Computed values

* Zn5CdS3Te3 in P3m1: vdW-DF3-opt1 formation energy -0.52 eV per atom
* Ir5InAl4 in P4/mmm: r²SCAN formation energy -0.87 eV per atom
* CoSi2 in I4/mcm: HSE formation energy -0.17 eV per atom; vs observed: CoSi2 (Fm-3m): formation enthalpy = -98.7 kJ/mol (powder, 298 K, Knudsen effusion mass spectrometry)
* Nb2W3Ta in Cmm2: HSE formation energy -0.03 eV per atom
* Al2InCo3 in P4/mmm: r²SCAN-L formation energy -0.31 eV per atom
* K3Fr2I2Br3 in C2/m: HSE formation energy -1.79 eV per atom
* IrSr2H5 in I4mm: SCAN (remark: doubtful: it includes the strain energy of another functional's geometry) formation energy -0.72 eV per atom
* Zr4N2AsSb in P-6m2: mBEEF formation energy -1.34 eV per atom
* TiCo2In in Fm-3m: GGA-PBEsol formation energy -0.29 eV per atom
* Ni2ScYMg in I-4m2: HSE formation energy -0.26 eV per atom
* CuRuLa2C in P4/mmm: N12 formation energy -0.14 eV per atom
* ZrBaAs2 in P6_3/mmc: optB88-vdW formation energy -1.18 eV per atom